When Sr2Bi2O2Se3 (C2/m) is calculated with DD-r2SCANH with spin-orbit coupling, the calculated Eg is 1.44 eV.

When Cs₃RuO₄ (Imm2) is calculated with r2SCAN+rVV10, the net spin moment is 0.00 Bohr magnetons per atom.

We ran DFT (r2SCAN) on AlB2-type ThAl₂ and found that its mean atomic volume is 23.4 Å³/atom. As measured, it has a volume of 23.13 Å³/atom (diffraction).

When CsSnBSe₃ (Cc) is calculated with r2SCAN+rVV10, the formation enthalpy is -0.55 eV atom⁻¹.

When UO₃ (uranium trioxide) (P1̄) is calculated with r2SCAN+rVV10, the energy relative to the most stable decomposition products is 69 meV atom⁻¹.

We ran hybrid DFT (HSE06) on LiYSiO₄ (Pnma) and found that its calculated Eg is 6.62 eV.

When PdF₂ (palladium(II) fluoride) (P3̄1m) is calculated with DFT (r2SCAN), the net spin moment is 0.22 Bohr magnetons per atom.

We ran r2SCAN+U+rVV10 on TiCl₃ (titanium trichloride) (C2/m) (remark: the magnetic order is undecided) and found that its maximum local magnetic moment is 0.85 μ_B, its μ0M is 0.12 T and its E(lowest non-FM order) − E(FM) is 0.0 meV per magnetic atom.

When BaAg₂SiTe₄ (I4̄2m) is calculated with r2SCAN+rVV10, the formation enthalpy is -0.61 eV atom⁻¹.

We ran hybrid DFT (HSE06) on ice XI (water) and found that its calculated Eg is 7.38 eV. When H2O (ice, P63/mmc) is measured, the optical gap is 7.4 eV (ultraviolet absorption edge).

When LaSI (P63mc) is calculated with r2SCAN+D4, the mean atomic volume is 37.3 Å³/atom.

We ran DFT (PBE) on NbNiB (Pnma) and found that its ρ_calc is 8.10 g/cm^3, its cohesive energy Ec is 6.59 eV atom⁻¹ and its electronic density of states at the Fermi level N(EF) is 0.17 per eV per atom.

When Sr₂CuAuAs₂ (Pmmn) is calculated with r2SCAN+rVV10, the formation enthalpy is -1.00 eV atom⁻¹.

We ran DFT (r2SCAN) on KCuH₂ (C2/c) and found that its energy relative to the most stable decomposition products is -31 meV atom⁻¹.

We ran DFT (r2SCAN) on Mn₃Ru (P4/mmm) and found that its ρ_calc is 7.95 g/cm^3, its energy relative to the most stable decomposition products is -90 meV atom⁻¹, its cohesive energy Ec is 4.15 eV atom⁻¹ and its electronic density of states at the Fermi level N(EF) is 0.46 per eV per atom.

We ran DFT (r2SCAN) on MnFe₄Rh₂ (I4/mmm) and found that its formation enthalpy is -0.20 eV atom⁻¹.

When Tl3PS4 (I-43m) is calculated with r2SCAN+rVV10, the ρ_calc is 5.98 g/cm^3, the energy relative to the most stable decomposition products is 54 meV atom⁻¹ and the cohesive energy Ec is 3.32 eV atom⁻¹. Measurements on Tl3PS4 (K3PS4 type, Pnma) find a density of 6.04 g/cm³ (X-ray density, X-ray diffraction).

We ran DFT (r2SCAN) on Na₅Cr₂Nb₃O₁₀ (P6̄m2) and found that its formation enthalpy is -2.38 eV atom⁻¹.

When Mg₃PN (Imma) is calculated with hybrid DFT (HSE06), the calculated Eg is 2.44 eV.

We ran r2SCAN+rVV10 on SrMgGeF₆ (Pmn2₁) and found that its net spin moment is 0.00 Bohr magnetons per atom.

When Ti₂FeNi (Fm3̄m) is calculated with DFT (PBE), the ρ_calc is 6.58 g/cm^3, the energy relative to the most stable decomposition products is 52 meV atom⁻¹, the cohesive energy Ec is 5.42 eV atom⁻¹ and the electronic density of states at the Fermi level N(EF) is 1.10 per eV per atom.

When Cs₄Sb₂Br₃Cl₉ (Amm2) is calculated with HSEsol, the mean atomic volume is 32.5 Å³/atom.

We ran DFT (PBE) on Hf₃Sb (Pm3̄n) and found that its formation enthalpy is -0.24 eV atom⁻¹.

We ran DFT (r2SCAN) on Rh₂VGe (I4/mmm) and found that its formation enthalpy is -0.54 eV atom⁻¹.

When Ag₂MnO₂ (R3̄m) is calculated with r2SCAN+rVV10, the net spin moment is 0.00 Bohr magnetons per atom.

When Ca2ZnMoO6 (R3) is calculated with DFT (r2SCAN), the ρ_calc is 4.45 g/cm^3, the energy relative to the most stable decomposition products is 94 meV atom⁻¹ and the cohesive energy Ec is 5.36 eV atom⁻¹.

When TaVMn (Imma) (double counting: fixed, kelvin: 600) is calculated with PBEsol+DMFT at 600 K with a fixed double counting, paramagnetic, the energy gap from paramagnetic DMFT is 0.0 eV, the DMFT quasiparticle mass enhancement m*/mb is 1.3, the DMFT Sommerfeld coefficient per mole of formula units is 10.3 mJ/(mol K²), the largest dynamically screened local magnetic moment along a single axis in the paramagnetic phase (DMFT) is 0.5 μ_B and the largest instantaneous local magnetic moment along one axis from DMFT is 2.02 μ_B.

We ran DFT (r2SCAN) on CdSiO3 (C2/c) and found that its modulus of rigidity is 39 GPa and its Young's modulus E is 103 GPa.

We ran hybrid DFT (HSE06) on NaMoOF₂ (Imma) and found that its calculated minimum direct band gap is 2.94 eV.

We ran DFT (r2SCAN) on ThVO4 (I41/amd) and found that its ρ_calc is 6.57 g/cm^3, its energy relative to the most stable decomposition products is 48 meV atom⁻¹ and its cohesive energy Ec is 7.03 eV atom⁻¹.

When Ca₂Fe₂O₅ (dicalcium ferrite) (P4/mmm) is calculated with r2SCAN+U, the net spin moment is 0.00 Bohr magnetons per atom.

We ran DFT (r2SCAN) on La₂Au₂Cd (P4/mbm) and found that its formation enthalpy is -0.81 eV atom⁻¹.